Simulation summary

1. paracostibite (CoSbS), (010) surface, without spin polarization: r2SCAN meta-GGA surface energy 0.89 J/m²
2. GaAlTe3 (Cc): r²SCAN+rVV10 energy given off on taking up O2 9.60 eV per molecule, mass that the first step takes up as O2 3.3 %
3. Li2B2Se5 (C2/c): the RPA on the volume (on r²SCAN's orbitals) volume by the RPA 18.28 Å³ per atom [lab value: volume 18.25 Å³/atom (diffraction)]
4. perovskite NdScO3: r²SCAN+U (remark: 4f moments left out) net magnetic moment 0.00 μB per atom
5. Pr2Co2SnC (Immm): r2SCAN meta-GGA formation energy -0.33 eV per atom
6. Fe5Pt4 (I4/mmm): r2SCAN meta-GGA volume 13.8 Å³ per atom
7. AuSiP (R3m): G0W0 from HSE06 least direct gap by G0W0 from HSE06 1.90 eV, excess of the least direct gap over the band gap by G0W0 from HSE06 0.34 eV
8. kagome Fe3Sn2 (R-3m): r2SCAN meta-GGA net magnetic moment 1.47 μB per atom [lab value: net moment 1.26 μB/atom (roughly, at 5 K, by magnetometry, on a single crystal)]
9. Ca2AlCrO5 (Ima2): r²SCAN+U largest atomic moment 2.35 μB, magnetisation 0.00 T, lead of parallel spins over the best other order -85 meV per magnetic atom
10. Li3Al2 (R-3m): r2SCAN meta-GGA net magnetic moment 0.00 μB per atom
11. tetragonal BaO2 (I4/mmm): r²SCANh net magnetic moment 0.00 μB per atom
12. CsCu2P(114) (I4_1/amd): r²SCAN+rVV10 (remark: may be polar) surface energy 0.74 J/m²
13. Si2Se (Cmcm): r²SCANh formation energy -0.22 eV per atom
14. HfWO4 (Cmmm): HSE06 hybrid DFT calculated band gap 0.73 eV
15. Ge2Te3 (P-31m): rev-vdW-DF2 net magnetic moment 0.00 μB per atom
16. Al4V2O9 (P-3c1): r²SCAN+DMFT at 600 K, paramagnetic paramagnet's largest lasting local moment along one axis by DMFT 1.96 μB